Calculated properties

## AuAgSn2 (P-3m1)
PET-MAD-S 1.6 (machine-learned potential) results
Hill shear modulus: 21.40 GPa
Young's modulus (Voigt–Reuss–Hill average): 57.80 GPa
elastic tensor component C11: 88.60 GPa
elastic tensor component C12: 57.72 GPa
elastic tensor component C13: 40.51 GPa
elastic tensor component C33: 127.2 GPa

## orthorhombic InCuSTe (I2_12_12_1, #24), +1.2% shear deformation between [100] and [010]
GGA-PBE results
strain energy Es: 0.365 meV per atom
shear stress τ: 0.371 GPa

## rhombohedral NiFBr (R3m, #160)
rev-vdW-DF2 results
formation energy per atom: -1.02 eV per atom

## monoclinic ZnBe3O3Se (Pm, #6), -0.75% [100] uniaxial strain
GGA-PBEsol results
theoretical smallest direct gap: 0.369 eV

## trigonal Al3Ga2BN6 (P3m1, #156)
MACE-MPA-0 (machine-learned potential) results
V/N: 10.2 Å3/atom

## tetragonal SiO2 (I-4m2, #119), -0.75% isotropic strain within the (100) plane
non-SCC DFTB (tight binding) results
V/N: 19.7 Å3/atom
measured: unstrained SiO2 (P3121): volume = 12.58 Å³/atom (diffraction)

## trigonal Pd2HfTe4Se2 (P3m1, #156)
PBE+D3(BJ) results
unit cell dimension a: 3.894 Å
length of lattice vector c: 16.37 Å
density ρ: 8.185 g/cc
⟨dNN⟩: 2.689 Å
shortest Hf nearest-neighbour distance: 2.869 Å
maximum first-shell Hf–neighbour separation r_max: 2.876 Å

## tetragonal CoRu3Ni2Si3 (cobalt ruthenium nickel silicide) (I-4m2, #119)
GGA-PBEsol results
net magnetic moment μ: 0.19 μB per atom

## cubic Ti4PdPt3Ge4 (titanium palladium platinum germanide) (P-43m, #215)
GGA-PBEsol results
remark: without LO-TO splitting
maximum zone-center phonon frequency (no LO-TO splitting): 290 1/cm

## HfTiO4 (Pnc2), +2.4% biaxial strain in the (001) plane
GGA-PBEsol results
remark: doubtful
effective mass of electrons: 1.93 m₀

## tetragonal In2PN (P-4m2, #115)
r²SCAN results
formation energy per atom: -0.07 eV per atom

## MgZn3O4 (P-4m2), +4.5% uniaxial strain along [110]
GGA-PBEsol results
lowest zone-centre optic mode frequency (negative when imaginary): 103.3 1/cm

## hexagonal LaIr3Si2 (lanthanum iridium silicide) (P6/mmm, #191)
GGA-PBEsol results
V/N: 16.6 Å3/atom

## PbBr4 (P-43m)
r²SCAN+D3(BJ) results
density ρ: 4.842 g/cc
⟨dNN⟩: 2.557 Å
unit cell dimension a: 5.653 Å
⟨d⟩ from the Pb site to its 4 NNs: 2.557 Å

## monoclinic AlGa3PAs3 (Cm, #8)
PET-OMAD-S (machine-learned potential) results
V/N: 22.1 Å3/atom

## tetragonal Zr3Ga2 intermetallic (P4/mbm, #127)
GGA-PBE results
density ρ: 6.830 g/cc
⟨dNN⟩: 2.725 Å
unit cell dimension a: 7.353 Å
length of lattice vector c: 3.715 Å
average distance from the Zr site to the atoms in its nearest-neighbour shell: 2.881 Å
measured: a = 7.349, c = 3.692 Å (U3Si2 type)

## rutile-type VF2, +1% isotropic strain within the (001) plane
TPSS results
net magnetic moment μ: 1.00 μB per atom

## Na2BiSbO6 (R3), +1% biaxial strain in the (0001) plane, other dimensions held
r²SCAN results
strain energy Es: 2.118 meV per atom
avg. in-plane stress (+ = tension): 2.725 GPa

## tetragonal PbAl2SnO6 (lead aluminum tin oxide) (I-42m, #121)
MACE-MPA-0 (machine-learned potential) results
formation energy per atom: -2.10 eV per atom

## Ge2N2O (Cmc21), +0.5% biaxial strain in the (001) plane
GGA-PBE results
effective mass of electrons: 0.32 m₀

## cubic NbSnBaKO6 (F-43m, #216)
GGA-PBEsol results
formation energy per atom: -2.51 eV per atom

## TiInP2 (P4/mmm), on the lattice of ScInP2
rVV10 results
electronic DOS in a window of about ±0.2 eV centered on the Fermi energy: 0.678 states/eV per atom
Fermi velocity averaged over the Fermi surface: 3.995 10⁵ m/s
spin polarisation near the Fermi level: 46.98 %
largest single-site spin moment (m_max): 0.450 Bohr magnetons

## monoclinic AlB4N5 (Cm, #8), at p = 8 GPa
HSE06@PBE results
theoretical bandgap energy: 3.32 eV

## orthorhombic TaNb5N6 (tantalum niobium nitride) (Pmm2, #25)
GGA-PBE results
maximum first-shell Ta–neighbour separation r_max: 2.229 Å

## 4H-Ge (P6_3/mmc, #194)
Tersoff (force field) results
Hill shear modulus: 58.07 GPa
Young's modulus (Voigt–Reuss–Hill average): 138.8 GPa
elastic tensor component C11: 156.7 GPa
elastic tensor component C12: 39.44 GPa
elastic tensor component C13: 31.26 GPa
elastic tensor component C33: 164.9 GPa
measured: Ge (Fd-3m): shear modulus = 55.3 GPa, Young's modulus = 128 GPa

## VO2(R)
LAK results
electronic DOS in a window of about ±0.2 eV centered on the Fermi energy: 0.794 states/eV per atom

## cubic RuSi2 (ruthenium silicide) (Fm-3m, #225), lattice parameters set to CoSi2 values
DFT-LDA results
electronic DOS in a window of about ±0.2 eV centered on the Fermi energy: 0.607 states/eV per atom
Fermi velocity averaged over the Fermi surface: 6.475 10⁵ m/s

## BaSrFeBiO6 (F-43m)
rVV10+U results
remark: not the ground state; doubtful
electronic DOS in a window of about ±0.2 eV centered on the Fermi energy: 0.216 states/eV per atom
spin polarisation near the Fermi level: 27.34 %

## GaAlP2 (P3m1), at 0.5 GPa
GFN1-xTB (tight binding) results
V/N: 21.8 Å3/atom

## anti-K2NiF4-type Ca4Sb2O
GGA-PBE results
theoretical bandgap energy: 0.86 eV

## PF5 (P63/mmc), +6.75% shear strain between [1-100] and [0001]
SevenNet-l3i5+D3(BJ) (machine-learned potential) results
strain energy Es: 0.495 meV per atom
shear stress τ: 0.165 GPa

## ReAg2Cl6 (R-3), -0.8% biaxial strain in the (0001) plane
rev-vdW-DF2 results
V/N: 22.5 Å3/atom
measured: unstrained ReAg2Cl6 (R-3): volume = 23.19 Å³/atom (293 K, diffraction)